bcc Fe (space group Im-3m), Cu substituting for Fe, 1 in 32 / DFT-PBE / lattice constant a 2.842 Å / ⟨dNN⟩ (dopant site, 8-fold coordination) 2.479 Å / volume change per atom 0.882 %
K2Hg7 (space group P-3m1, no. 164) / DFT-PBEsol (remark: doubtful) / lattice constant a 6.688 Å / c-axis lattice parameter 6.397 Å; vs measured: a = 6.718, c = 6.413 Å (Rietveld refinement of powder diffraction data)